formula, space group, system, functional, remark, volume per atom [Å³ per atom], expt.
AgRhSi2, P21/m, -, hybrid DFT (HSE06), doubtful, 15.5, -
Mg3ZnS4, P-43m, -, CHGNet 0.3.0 (machine-learned potential), -, 22.4, -
marcasite iron disulfide, Pnnm, [010] axis strained uniaxially by -1.2%, DFT (r2SCAN), -, 13.3, unstrained FeS2 (Pnnm): volume = 13.61 Å³/atom (diffraction)
AuPd2AgSn2, P3m1, -, rMS-RPBEl, -, 17.8, -